Within an estimate of Ce³⁺'s light (PBEsol ΔSCF and a learned potential's force constants), NaGdBr4 in P2/c, monoclinic is found to have a predicted Stokes shift ΔS of the Ce³⁺ activator of 0.14 eV and an estimated FWHM of each of the two Ce³⁺ emission bands at 300 K of 142 meV.
BaSr(CN2)2 in P4/nbm, tetragonal (site: Ba) was studied in an estimate of Ce³⁺'s light (PBEsol ΔSCF and a learned potential's force constants), where its predicted Stokes shift ΔS of the Ce³⁺ activator equals 0.36 eV and its estimated FWHM of each of the two Ce³⁺ emission bands at 300 K equals 242 meV.